## Ge2Bi2S5 in P-3m1
LDA results
calculated band gap: 0.28 eV

## hafnium tin oxide HfSn3O8 in Cmmm, -2.25% (100) biaxial strain
MACE-MPA-0+D3(BJ) (machine-learned potential) results
energy relative to the unstrained cell: 19.40 meV/atom
mean in-plane stress, positive in tension: -11.77 GPa

## gallium vanadium oxide GaVO4 in Cmmm
r²SCAN results
bulk modulus: 213 GPa

## SrK2Sb2O7 in I4/mmm
MACE-MPA-0 (machine-learned potential) results
elastic constant C44: 32.88 GPa
Poisson's ratio (Hill average): 0.196
longitudinal speed of sound in a polycrystal: 5.127 km/s
transverse speed of sound in a polycrystal: 3.154 km/s
elastic Debye temperature: 419.9 K

## Mg3Pt3Al2 in Immm
r²SCAN results
formation energy: -0.83 eV/atom

## Ag2MgGeTe4 in P1
HSE06 results
formation energy: -0.37 eV/atom

## intermetallic Mg5Pd4Pt in P4/mmm
r²SCAN results
remark: doubtful
density of states within about 0.2 eV of the Fermi level: 0.254 states/eV per atom

## Cu3SbSe4 in Pc
GGA-PBEsol results
volume: 22.2 Å³/atom
observed: Cu3SbSe4 (I-42m): volume 22.59 Å³/atom (diffraction)

## LaAuSbBi in Pmm2
vdW-DF-C09 results
remark: doubtful
density of states within about 0.2 eV of the Fermi level: 0.335 states/eV per atom

## Mo3VSe6Te2 in P3m1
r2SCAN+D3(BJ) results
density: 6.837 g/cm³
mean distance to the nearest neighbour: 2.551 Å
lattice constant a: 3.367 Å
lattice constant c: 26.41 Å
mean distance from the V site to its 6 nearest neighbours: 2.573 Å

## indium gallium oxide InGaO3 in P61, -3% [0001] uniaxial strain, lateral dimensions fixed
r²SCAN results
mean electron effective mass: 0.33 m_e

## rhodium palladium arsenide RhPdAs in P4/nmm, +1.6% [100] uniaxial strain, lateral dimensions fixed
r²SCAN results
mean distance to the nearest neighbour: 2.416 Å
shortest distance from Pd to its first shell of neighbours: 2.403 Å
longest distance from Pd to its first shell of neighbours: 2.403 Å

## gallium bromide GaBr2 in Cm, in the unit cell of GaI2
HSE06 results
calculated band gap: 4.42 eV

## intermetallic BaSrRhPb in R3m
PET-OMat-S (machine-learned potential) results
shear modulus (Hill average): 6.46 GPa
Young's modulus (Hill average): 17.72 GPa
elastic constant C11: 40.61 GPa
elastic constant C12: 37.83 GPa
elastic constant C13: 6.00 GPa
elastic constant C33: 36.93 GPa

## Al2In4NP5 in Pm
r²SCAN results
lattice constant a: 6.860 Å
lattice constant b: 3.964 Å
lattice constant c: 9.718 Å
density: 4.287 g/cm³
mean distance to the nearest neighbour: 2.339 Å
β of the conventional cell: 90.30 °

## molybdenum tungsten nitride MoWN4 in P-6m2, +1% (11-20) biaxial strain
HSE06 results
lattice constant a: 2.911 Å
lattice constant c: 15.61 Å
density: 9.822 g/cm³
mean distance to the nearest neighbour: 1.632 Å
shortest distance from W to its first shell of neighbours: 2.084 Å
longest distance from W to its first shell of neighbours: 2.100 Å